DFT results

Formula; Symmetry; System; Functional; Computed band gap [eV]; expt.
InScO3; P63/mmc; on the lattice of InGaO3; PBEsol; 2.95; -
SnGeO4; -; sheet, +1.6% uniaxial strain along a shortest lattice vector, other dimensions held; HSE06; 4.46; -
TiSiO4 (titanium orthosilicate); P-6m2; -; HSEsol; 5.77; -
ordered Cd0.5Hg0.5Se; R3m; -; LAK; 0.27; -
SrPbZr2O6; Pmm2; -0.8% equibiaxial strain in (010); GW (G0W0 from PBEsol); 4.36; -
CuPt-ordered InAs0.5Sb0.5; -; +1.6% equibiaxial strain in (11-20); PBEsol; 0.00; InAs0.5Sb0.5 (alloy, zinc blende, F-43m): band gap = 0.11 eV (film, 5 K, magneto-infrared transmission)
ordered Cd0.75Zn0.25Se; P3m1; uniaxial [11-20] strain of +4.5%, laterally clamped; HSE06; 1.57; -
ordered Zr0.5Ti0.5Si; Pmc2_1; uniaxial [001] strain of +1%, laterally clamped; PBEsol; 0.00; -
HgBiSe2S; -; sheet; PBEsol; 0.69; -
InTe; P-6m2; -; PBE+D3(BJ); 0.19; InTe (I4/mcm): band gap = 0.22 eV (polycrystal, optical absorption)
MgCrO4; Cmcm; +2% uniaxial strain along [001]; r2SCAN; 2.58; -
Pb2CuH6; I4/mmm; -; PBEsol; 0.00; -
Ge2ZrTiO6; Pmm2; -; LDA; 1.52; -
calcite-type gallium borate; R-3c; uniaxial strain ε = -1.5% along [1-100]; PBEsol; 4.22; -
open-framework silicon (Si24); -; +1.5% equibiaxial strain in (100); GFN1-xTB (tight binding); 0.47; unstrained Si (Cmcm): band gap = 1.29 eV (powder, optical absorption edge)
In2GaAlP4; P1; Cm order with 54% unlike pairs; PBEsol; 1.04; Al0.25Ga0.25In0.5P (alloy, F-43m): band gap = 2.25 eV (disordered alloy, at direct-indirect crossover composition)